Calculated properties

(100)-oriented Sc$_{2}$S$_{2}$Se surface (I$\bar{4}$m2, no. 119), 11.3 Å thick | r2SCAN | surface energy per unit area: 0.5 J/m2
copper indium aluminum sulfide CuInAl$_{4}$S$_{8}$ (R3m, no. 160) | PBE | calculated widest gap in the density of states around E$_{F}$: 1.019 eV | calculated HOMO-LUMO energy gap ΔE$_{HL}$: 1.019 eV
calcium magnesium chloride CaMgCl$_{4}$ (C2/m, no. 12) | PBEsol | calculated band gap E$_{g}$: 4.9 eV
magnesium zinc oxide MgZnO$_{2}$ (R$\bar{3}$m, no. 166), (11$\bar{2}$0) surface plane, 7.6 Å thick | PBE+D3 | ionisation energy: 4.7 eV
lithium zirconium lead oxide Li$_{4}$ZrPbO$_{6}$ (C2, no. 5) | HSE06 | calculated band gap E$_{g}$: 3.8 eV
LiGaO2 (Pna21), (100) surface, 10.8 Å film | PW91 | ionisation energy: 5.7 eV
(010)-oriented GaAl$_{4}$P$_{4}$As surface (Cm, no. 8), 3.9 Å thick | HSE06@PBE | EA: 3.4 eV
(11$\bar{2}$0)-oriented delafossite AuAlO$_{2}$ surface (R$\bar{3}$m, no. 166), 4.3 Å thick | PBEsol | EA: 4.0 eV
indium gallium aluminum nitride InGa$_{2}$Al$_{3}$N$_{6}$ (P3m1, no. 156), Zn substitutional on Al (Zn$_{Al}$) (site 1 of 3), 1-in-9 replacement | PW91 (remark: doubtful) | total spin magnetic moment of the cell: 0.177 μ_B | maximum local spin moment: 0.043 μ_B
SnSe$_{2}$ (tin diselenide) (I$\bar{4}$2d, no. 122), (110) surface plane, 8.9 Å thick | PBE | average nearest-neighbour interatomic distance: 2.498 Å | slab thickness between the outermost nuclei: 8.966 Å | minimum distance between any two atoms: 2.357 Å
tantalum niobium nitride TaNbN$_{2}$ (P$\bar{6}$m2, no. 187), (11$\bar{2}$0) surface plane, 4.4 Å thick | LDA (remark: doubtful: it includes the strain energy of another functional's geometry) | surface energy per unit area: 3.2 J/m2
Na$_{4}$MgAu intermetallic (I422, no. 97), neutral Au-site vacancy (V$_{Au}$), periodic cell with 24 atoms | PBEsol | D(E) averaged from about 0.4 eV below to about 0.4 eV above E$_{F}$: 0.411 states/eV per atom
Sn$_{2}$GeSi$_{5}$ (R3m, no. 160), P substitutional on Si (P$_{Si}$) (next to 4 Si), 1-in-20 replacement | r2SCAN | D(E) averaged from about 0.4 eV below to about 0.4 eV above E$_{F}$: 0.117 states/eV per atom
In4GaB3Al2Sb10 (C2) | r2SCAN (remark: doubtful: the gap is so narrow that the bands may be inverted) | m$_{e}$*: 0.04 m_0
NiAg$_{3}$ intermetallic (P4/mmm, no. 123) | EAM (force field) | volume: 16 Å³ per atom
BaSrHf2O6 (Cmmm) | PBE (remark: doubtful) | heat of formation: -3.4 eV/atom
tungsten molybdenum silicide WMoSi$_{4}$, thin film exposing the (100) face, approximately 8 Å in thickness, {001}-oriented with respect to the parent tetragonal axes | PBEsol | length of lattice vector a: 3.201 Å | unit-cell edge length b: 6.401 Å | average nearest-neighbour interatomic distance: 2.538 Å | vertical height h between the lowest and highest atoms: 6.323 Å
HfZr4N5 (I4/m), (001) surface, 4.5 Å film | vdW-DF-C09 | work function: 2.0 eV
KBiS$_{2}$ (potassium bismuth sulfide) (R$\bar{3}$m, no. 166) | PBE | length of lattice vector a: 4.160 Å | lattice parameter c: 22.34 Å [measured: a = 4.12, c = 22.09 Å (single crystal, single-crystal X-ray diffraction)]
ZrC (zirconium carbide), thin film exposing the (110) face, t ≈ 8 Å, outermost Zr atoms replaced with Nb | PBE | work function: 4.2 eV
SrAg2Si2 (I4/mmm), (100) surface, 8.6 Å film | PBEsol (remark: doubtful: it includes the strain energy of another functional's geometry) | surface energy per unit area: 1.2 J/m2
CoB (cobalt monoboride) (Pnma, no. 62) | rVV10 (remark: doubtful: it includes the strain energy of another functional's geometry) | heat of formation: -0.3 eV/atom
α-silicon nitride (P31c, no. 159), S substitutional on N (S$_{N}$) (site 3 of 4), 1-in-16 replacement | LDA (remark: doubtful: it includes the strain energy of another functional's geometry) | substitution energy: 5.4 eV
Sc3Al (P63/mmc), Y substituting for Sc, 5.56% Y | PBEsol | D(E) averaged from about 0.4 eV below to about 0.4 eV above E$_{F}$: 1.303 states/eV per atom